Computed values

We ran rev-vdW-DF2 on P₄S₅ (P2₁/m, No. 11) (ε_[001] = +0.75%, uniaxial) (remark: doubtful) and found that its electron effective mass is 0.80 m_e. We ran PBEsol on CaPbZrTiO₆ (Pm, No. 6) (under biaxial strain of +3% in the (010) plane) (remark: doubtful) and found that its hole effective mass (harmonic mean over directions) is 1.698 m_e. We ran MACE-MPA-0 (machine-learned potential) on AlYLu2O6 (R32) (remark: without LO-TO splitting) and found that its highest Γ-point phonon frequency is 701 1/cm. We ran r²SCAN on LiBaBiTeO₆ (F-43m, No. 216) and found that its calculated VBM–CBM gap is 2.1 eV. We ran GW (G0W0 from LDA) on Be₂AlN₂Cl (P-6m2, No. 187) and found that its calculated min. direct gap is 4.142 eV. When Ga2AlP3 (P3m1) is calculated with r²SCAN, the electron effective mass is 0.38 m_e. We ran PET-OMat-S (machine-learned potential) on Mn₆IrPt (P-6m2, No. 187) and found that its stiffness matrix element C44 is 120.3 GPa. We ran PET-MAD-S 1.6+D3(BJ) (machine-learned potential) on ordered In₀.₇₅Ga₀.₂₅Se (P3m1, No. 156) and found that its formation enthalpy is -0.7 eV/atom. We ran PW91 on a two-dimensional structure of ordered WS₀.₅Se₁.₅ (+1% in-plane uniaxial strain perpendicular to the shortest lattice vector) (remark: doubtful) and found that its IP is 5.2 eV. Experiment gives ZnTe (P63mc) a band gap of 2.3 eV (nanostructure, micro-photoluminescence of single nanowires at room temperature). When wurtzite ZnTe (P6₃mc, No. 186) is calculated with PBEsol0, the calculated VBM–CBM gap is 3.0 eV. We ran PBEsol on Zr₄Sn₂CN (P-3m1, No. 164) and found that its atomic volume is 17 A^3/atom. In the lab, Ba2MnWO6 (Fm-3m) shows a = 8.187 Å (cubic double perovskite, 2 K, neutron powder diffraction). When double perovskite Ba₂MnWO₆ (Fm-3m, No. 225) is calculated with PBE+U, the lattice constant a is 8.317 Å. We ran SevenNet-0+D3(BJ) (machine-learned potential) on rock-salt ZnO (Fm-3m) and found that its total energy with respect to the P42/mnm structure is 51.58 meV atom⁻¹. We ran PBE+D3(BJ) on LiInPBr (R3m, No. 160) (remark: doubtful) and found that its hole effective mass (harmonic mean over directions) is 0.350 m_e. We ran RPBE on ordered HgSe₀.₂₅Te₀.₇₅ (P3m1, No. 156) and found that its atomic volume is 38 A^3/atom. When rocksalt AgBr (Fm-3m, No. 225) (+1% biaxial strain in (111), no Poisson relaxation) is calculated with PET-MAD-S 1.6+D3(BJ) (machine-learned potential), the E(ε) − E(0) is 1.500 meV atom⁻¹ and the average in-plane stress (tensile positive) is 0.953 GPa. We ran GFN1-xTB (tight binding) on Ag4FCl3 (P4/mmm) and found that its atomic volume is 20 A^3/atom. When ScInAlN₃ (P3m1, No. 156) (under biaxial strain of +1% in the (0001) plane) is calculated with WC, the E(ε) − E(0) is 3.035 meV atom⁻¹ and the average in-plane stress (tensile positive) is 4.738 GPa. We ran r²SCAN on CuCNSe (R3m) and found that its electron effective mass is 0.58 m_e. We ran LAK on MnFePt₆ (P4/mmm, No. 123) and found that its DOS within ~0.2 eV of EF is 0.448 states/eV per atom, its spin polarisation near the Fermi level is 10.44 % and its maximum spin magnetic moment on a single atom is 4.044 Bohr magnetons. We ran PBEsol on cotunnite HfO₂ (Pnma, No. 62) (under 4.5 GPa) and found that its hole effective mass (harmonic mean over directions) is 0.996 m_e. We ran MACE-MPA-0+D3(BJ) (machine-learned potential) on Bi₃SbTe₆ (Pm, No. 6) (+4.5% biaxial strain in (001), no Poisson relaxation) and found that its E(ε) − E(0) is 34.52 meV atom⁻¹ and its average in-plane stress (tensile positive) is 3.317 GPa. We ran HSE06 on CdZnS2 (P-4m2) (-4.5% biaxial strain in the (001) plane, other dimensions held) and found that its calculated min. direct gap is 2.378 eV. We ran LDA on TiBNP (P-6m2, No. 187) and found that its DOS within ~0.2 eV of EF is 0.249 states/eV per atom and its average electron speed at the Fermi level is 5.779 10⁵ m/s. When ordered Sn₀.₅Si₀.₅C (P6₃mc, No. 186) (under biaxial strain of -0.8% in the (0001) plane) is calculated with PBE+D3(BJ), the E(ε) − E(0) is 2.112 meV atom⁻¹ and the average in-plane stress (tensile positive) is -3.279 GPa. We ran PBE+D3 on Zn3Cd4SeTe6 (Cm) and found that its electron effective mass is 0.07 m_e. We ran PW91 on InBAsSb (Pmm2, No. 25) (remark: doubtful: it includes the strain energy of another functional's geometry) and found that its formation enthalpy is 0.3 eV/atom. When SrCa₂Fe₆O₁₂ (P-6, No. 174) is calculated with r²SCAN, the magnetization M is 0.0 Bohr magnetons per atom. We ran r²SCAN on AlInO₃ (R3c, No. 161) (remark: doubtful: it includes the strain energy of another functional's geometry) and found that its formation enthalpy is -2.5 eV/atom. When Sn₂GeSe₃ (P-3m1, No. 164) is calculated with PBEsol, the atomic volume is 25 A^3/atom. In experiments on unstrained BP (F-43m), the volume is 11.77 Å³/atom (diffraction). We ran GFN1-xTB (tight binding) on wurtzite BP (ε_[11-20] = -3%, uniaxial) and found that its atomic volume is 12 A^3/atom. In the lab, unstrained Fe4N (γ', Pm-3m) shows a saturation moment per atom of 1.8 μB (0 K). We ran PBEsol on Fe₄N (Pm-3m, No. 221) (ε_[001] = +1%, uniaxial) (remark: doubtful) and found that its magnetization M is 1.6 Bohr magnetons per atom.